Simulation summary

## NbTi3C2N2 (I4/mmm)
HISS results
computed band gap: 0.00 eV

## CsZn2 (Imma)
HSEsol+SOC results
computed band gap: 0.00 eV

## γ-Sr2GeSe4
r2SCANh results
computed band gap: 2.76 eV
measured: band gap = 2.0 eV (optical)

## chalcopyrite AgInS2 (I-42d), under uniaxial strain of +2% in the [100] direction, other dimensions fixed
HISS results
computed band gap: 2.07 eV
measured: unstrained AgInS2 (chalcopyrite, I-42d): band gap = 1.9 eV

## ordered ZnGe0.5Si0.5N2 (Pm), constrained to the Zn2SnSiN4 lattice
HSE06 results
computed band gap: 1.57 eV

## ordered Ti0.5Zr0.5S1.5Se0.5 (Cm)
HSE06 results
computed band gap: 0.94 eV

## SnS (Cmc21), -4.5% (001) biaxial strain, out-of-plane dimension fixed
HSE06 results
computed band gap: 0.99 eV
measured: unstrained SnS (orthorhombic layered, Pnma): band gap = 1.15 eV (80 K, optical absorption)

## Ti3Cu (Fm-3m), on the lattice of Ti3Ir
r2SCAN-L results
computed band gap: 0.00 eV